DFT results

With LAK, we obtain for orthorhombic ordered Ta0.5Nb0.5Al3 in #65 a density of electronic states g(E) within roughly 0.2 eV on either side of the Fermi level of 0.116 states/eV per atom.

Measurements on SnCs2Cl6 (Fm-3m) find a volume of 30.97 Å³/atom (diffraction). Calculations on vacancy-ordered double perovskite SnCs2Cl6 in #225 with DFT (PBE) yield a mean atomic volume of 34.4 Å3/atom.

Calculations on cubic Ru3O4 in #227 with DFT (PBEsol) yield a density of electronic states g(E) within roughly 0.4 eV on either side of the Fermi level of 1.074 states/eV per atom, a spin polarization P close to the Fermi level of -15.62 % and a largest atomic spin magnetic moment of 0.444 Bohr magnetons.

Calculations on TiGeSi4N8 in I-4 with DFT (PBE) yield a D_calc of 3.847 g/cm3, a mean nearest-neighbor separation of 1.779 Å, a lattice parameter a of 6.674 Å, a c of 6.685 Å and an average Ti-site bond length (4 nearest neighbors) of 1.913 Å.